Computed values

Task: estimate the PET-OMat-S (machine-learned potential) result for HgCd$_2$S$_2$Se (P3m1, trigonal) (-2.4% biaxial strain in the (0001) plane, other dimensions held).
Answer: strain-induced change in total energy 11.74 meV per atom and average in-plane normal stress (+ tensile, − compressive) -2.987 GPa

Q: What does PBEsol give for BaClI (F-43m, cubic)?
A: The theoretical E$_g$ (direct) is 4.386 eV.

Task: estimate the MACE-MPA-0+D3(BJ) (machine-learned potential) result for K$_3$Cl$_2$Br (P-6m2, hexagonal) (P-6m2 order with 38% unlike pairs).
Answer: cell volume per atom 33 Å3/atom

Q: What does PBEsol give for Hf$_2$CoCu (P4/mmm, tetragonal)?
A: The DOS within ~0.2 eV of E$_F$ is 0.823 states/eV per atom and the mean Fermi velocity ⟨v$_F$⟩ is 3.892 10⁵ m/s.

Q: What does PBEsol0 give for Sc$_2$GaN$_3$ (P-3m1, trigonal) (+2.4% biaxial strain in the (0001) plane)?
A: The theoretical E$_g$ (direct) is 3.926 eV.

Q: What does revPBE give for VPd3Ni2SiGe2 (Pm) (-2.4% biaxial strain in the (001) plane)?
A: The theoretical VBM–CBM gap is 0.0 eV.

Task: estimate the LDA result for InScO$_3$ (P3m1, trigonal) (remark: without LO-TO splitting).
Answer: highest phonon wavenumber at q = 0 (without LO–TO splitting) 575 cm^-1

Q: What does PBEsol give for Hf$_2$TaTiN$_4$ (Cmmm, orthorhombic)?
A: The formation energy per atom is -1.7 eV atom⁻¹.

Q: What does PBE give for fluorite-type SnO$_2$ (Fm-3m, cubic) (remark: without LO-TO splitting)?
A: The highest phonon wavenumber at q = 0 (without LO–TO splitting) is 503 cm^-1.
In the lab, SnO2 (rutile (cassiterite), P42/mnm) shows a highest zone-centre phonon of 773 cm⁻¹ (Raman).

Task: estimate the r2SCAN+rVV10 result for MoOs2Al (Fm-3m).
Answer: compression modulus 303 GPa

Task: estimate the PBEsol result for ScAs$_2$S$_4$I (P4/mmm, tetragonal) (on the lattice of ScSb2S4I).
Answer: DOS within ~0.2 eV of E$_F$ 0.472 states/eV per atom

Q: What does PBEsol give for argutite (GeO$_2$) (on the lattice of VO2)?
A: The mean NN distance is 1.865 angstrom and the average of the 6 shortest interatomic distances from the Ge site is 1.902 angstrom.